DFT results

[r²SCAN] MnZnGe in P4/nmm (remark: the magnetic order is undecided): largest atom-resolved magnetic moment = 3.34 Bohr magnetons, volume magnetization μ0M = 0.00 T, Fermi-level spin polarization magnitude = 0.00 %, magnetic energy difference ΔE = E_other − EFM (lowest-energy other order) = -2 meV per magnetic atom
[r²SCAN] Ti6IrZn in #200 (remark: the magnetic order is undecided): largest atom-resolved magnetic moment = 0.45 Bohr magnetons, volume magnetization μ0M = 0.34 T, Fermi-level spin polarization magnitude = 5 %, magnetic energy difference ΔE = E_other − EFM (lowest-energy other order) = 0.0 meV per magnetic atom
[r2SCAN+U] CeNi(BO3)2 in #148: largest atom-resolved magnetic moment = 1.72 Bohr magnetons, volume magnetization μ0M = 0.00 T, magnetic energy difference ΔE = E_other − EFM (lowest-energy other order) = -1 meV per magnetic atom
[HSE] Y16BC7S8 in #2 (remark: the magnetic order is undecided): largest atom-resolved magnetic moment = 0.38 Bohr magnetons, volume magnetization μ0M = 0.00 T, magnetic energy difference ΔE = E_other − EFM (lowest-energy other order) = -6 meV per magnetic atom
[r²SCAN] ThMn2Ge2 in #139: largest atom-resolved magnetic moment = 3.60 Bohr magnetons, volume magnetization μ0M = 0.00 T, Fermi-level spin polarization magnitude = 0.00 %, magnetic energy difference ΔE = E_other − EFM (lowest-energy other order) = -135 meV per magnetic atom [lab value: ThMn2Ge2 (phase not stated): ordered moment 1.8 μB (for Mn, 80 K, approximate, common to the compound series, neutron diffraction)]
[r²SCAN] Dy3Fe2Si3 in #63 (remark: 4f moments left out): largest atom-resolved magnetic moment = 2.40 Bohr magnetons, volume magnetization μ0M = 0.00 T, Fermi-level spin polarization magnitude = 0.00 %, magnetic energy difference ΔE = E_other − EFM (lowest-energy other order) = -53 meV per magnetic atom
[r2SCAN+rVV10] TlVCl3 in #194: largest atom-resolved magnetic moment = 2.35 Bohr magnetons, volume magnetization μ0M = 0.00 T, magnetic energy difference ΔE = E_other − EFM (lowest-energy other order) = -172 meV per magnetic atom
[r²SCAN] Sc32AlSb31 in #229 (remark: the magnetic order is undecided): largest atom-resolved magnetic moment = 0.24 Bohr magnetons, volume magnetization μ0M = 0.07 T, Fermi-level spin polarization magnitude = 43 %, magnetic energy difference ΔE = E_other − EFM (lowest-energy other order) = 2 meV per magnetic atom
[r2SCAN+U+rVV10] Li4Ni3Ti5O16 in P1 (remark: the magnetic order is undecided): largest atom-resolved magnetic moment = 1.66 Bohr magnetons, volume magnetization μ0M = 0.08 T, magnetic energy difference ΔE = E_other − EFM (lowest-energy other order) = -1 meV per magnetic atom
[r²SCAN] CeCuSb2 in #129 (remark: the magnetic order is undecided): largest atom-resolved magnetic moment = 0.95 Bohr magnetons, volume magnetization μ0M = 0.00 T, Fermi-level spin polarization magnitude = 0.00 %
[HSE] Mn16PtCr7O32 in P-1 (remark: the magnetic order is undecided): largest atom-resolved magnetic moment = 4.04 Bohr magnetons, volume magnetization μ0M = 0.08 T, magnetic energy difference ΔE = E_other − EFM (lowest-energy other order) = -43 meV per magnetic atom
[r2SCAN+rVV10] KCa8Mn15Sb16 in #8 (remark: the magnetic order is undecided): largest atom-resolved magnetic moment = 4.33 Bohr magnetons, volume magnetization μ0M = 0.06 T, Fermi-level spin polarization magnitude = 23 %, magnetic energy difference ΔE = E_other − EFM (lowest-energy other order) = -198 meV per magnetic atom
[r2SCAN+U] Ba7Ca2Mn3V2O20 in #166: largest atom-resolved magnetic moment = 2.56 Bohr magnetons, volume magnetization μ0M = 0.00 T, magnetic energy difference ΔE = E_other − EFM (lowest-energy other order) = -18 meV per magnetic atom
[r²SCAN] HfCu2 in #139 (remark: the magnetic order is undecided): largest atom-resolved magnetic moment = 0.10 Bohr magnetons, volume magnetization μ0M = 0.05 T, Fermi-level spin polarization magnitude = 32 %, magnetic energy difference ΔE = E_other − EFM (lowest-energy other order) = 1 meV per magnetic atom
[r²SCAN] Mn3FeAl4 in P4/mmm: largest atom-resolved magnetic moment = 3.15 Bohr magnetons, volume magnetization μ0M = 0.06 T, Fermi-level spin polarization magnitude = 18 %, magnetic energy difference ΔE = E_other − EFM (lowest-energy other order) = -39 meV per magnetic atom
[r²SCAN] Heusler Co2MnGa in #225: largest atom-resolved magnetic moment = 2.95 Bohr magnetons, volume magnetization μ0M = 1.12 T, Fermi-level spin polarization magnitude = 20 %, magnetic energy difference ΔE = E_other − EFM (lowest-energy other order) = 26 meV per magnetic atom [lab value: ordered moment 3 μB (L21, for Mn), saturation moment per atom 1.018 μB (single crystal, 5 K, SQUID magnetometry)]
[r²SCAN] Ti3Co2In3 in #189: largest atom-resolved magnetic moment = 1.27 Bohr magnetons, volume magnetization μ0M = 0.00 T, Fermi-level spin polarization magnitude = 0.00 %
[r²SCAN] Y16RhHf15O56 in #166 (remark: the magnetic order is undecided): largest atom-resolved magnetic moment = 0.59 Bohr magnetons, volume magnetization μ0M = 0.01 T
[r²SCAN] Ti3VN in #10: largest atom-resolved magnetic moment = 1.63 Bohr magnetons, volume magnetization μ0M = 0.26 T, Fermi-level spin polarization magnitude = 14 %, magnetic energy difference ΔE = E_other − EFM (lowest-energy other order) = 19 meV per magnetic atom
[r²SCAN] delta-LiV2O5: largest atom-resolved magnetic moment = 0.35 Bohr magnetons, volume magnetization μ0M = 0.00 T, magnetic energy difference ΔE = E_other − EFM (lowest-energy other order) = -13 meV per magnetic atom
[r²SCAN] Mn5Si2 in #92 (remark: the magnetic order is undecided): largest atom-resolved magnetic moment = 3.56 Bohr magnetons, volume magnetization μ0M = 0.13 T, Fermi-level spin polarization magnitude = 5 %
[r²SCAN] Ni2Rh13 in #2 (remark: the magnetic order is undecided): largest atom-resolved magnetic moment = 0.88 Bohr magnetons, volume magnetization μ0M = 0.24 T, Fermi-level spin polarization magnitude = 1 %, magnetic energy difference ΔE = E_other − EFM (lowest-energy other order) = 8 meV per magnetic atom
[r²SCAN] BaMn2O4 in #11: largest atom-resolved magnetic moment = 3.23 Bohr magnetons, volume magnetization μ0M = 0.00 T, magnetic energy difference ΔE = E_other − EFM (lowest-energy other order) = -106 meV per magnetic atom
[r²SCAN] Ba2LaRuO6 in #12: largest atom-resolved magnetic moment = 1.61 Bohr magnetons, volume magnetization μ0M = 0.00 T, magnetic energy difference ΔE = E_other − EFM (lowest-energy other order) = -33 meV per magnetic atom [lab value: ordered moment 1.96 μB (for Ru, give or take 0.1, by neutron diffraction)]
[HSE] ZnMnSi2O6 in #15 (remark: the magnetic order is undecided): largest atom-resolved magnetic moment = 4.22 Bohr magnetons, volume magnetization μ0M = 0.00 T, magnetic energy difference ΔE = E_other − EFM (lowest-energy other order) = -1 meV per magnetic atom
[r²SCAN] spiroffite (Mn2Te3O8): largest atom-resolved magnetic moment = 4.10 Bohr magnetons, volume magnetization μ0M = 0.00 T, magnetic energy difference ΔE = E_other − EFM (lowest-energy other order) = -21 meV per magnetic atom
[r²SCAN] CuMnO3 in #2: largest atom-resolved magnetic moment = 2.43 Bohr magnetons, volume magnetization μ0M = 0.48 T, magnetic energy difference ΔE = E_other − EFM (lowest-energy other order) = 15 meV per magnetic atom
[r2SCAN+rVV10] CeTe2S in #63 (remark: the magnetic order is undecided): largest atom-resolved magnetic moment = 0.97 Bohr magnetons, volume magnetization μ0M = 0.00 T, Fermi-level spin polarization magnitude = 0.00 %
[r2SCAN+U] Bi2FeGaO6 in #146: largest atom-resolved magnetic moment = 3.94 Bohr magnetons, volume magnetization μ0M = 0.00 T, magnetic energy difference ΔE = E_other − EFM (lowest-energy other order) = -17 meV per magnetic atom
[r2SCAN+rVV10] Mn3Pd5Sn2 in R-3m: largest atom-resolved magnetic moment = 4.23 Bohr magnetons, volume magnetization μ0M = 0.63 T, Fermi-level spin polarization magnitude = 6 %, magnetic energy difference ΔE = E_other − EFM (lowest-energy other order) = -13 meV per magnetic atom
[r²SCAN] Ag7PbCr8Zr8S32 in #42 (remark: the magnetic order is undecided): largest atom-resolved magnetic moment = 2.80 Bohr magnetons, volume magnetization μ0M = 0.01 T, Fermi-level spin polarization magnitude = 28 %, magnetic energy difference ΔE = E_other − EFM (lowest-energy other order) = -1 meV per magnetic atom
[r²SCAN] Zr11Os4 in Fm-3m (remark: the magnetic order is undecided): largest atom-resolved magnetic moment = 0.10 Bohr magnetons, volume magnetization μ0M = 0.00 T, Fermi-level spin polarization magnitude = 6 %, magnetic energy difference ΔE = E_other − EFM (lowest-energy other order) = 0.0 meV per magnetic atom